Ba2GeS4 (Pnma): theory against experiment

### Density
| source | value | notes |
|---|---|---|
| r²SCAN+rVV10 | 4.2 g/cm³ | calculated |
| r²SCAN | 4.1 g/cm³ | calculated |
| r²SCANh | 4.1 g/cm³ | calculated |
| expt. | 4.15 g/cm³ | orthorhombic |

### Volume
| source | value | notes |
|---|---|---|
| r²SCAN+rVV10 | 26.85 Å³/atom | calculated |
| r²SCAN | 27.54 Å³/atom | calculated |
| r²SCANh | 27.47 Å³/atom | calculated |
| expt. | 26.92 Å³/atom | diffraction |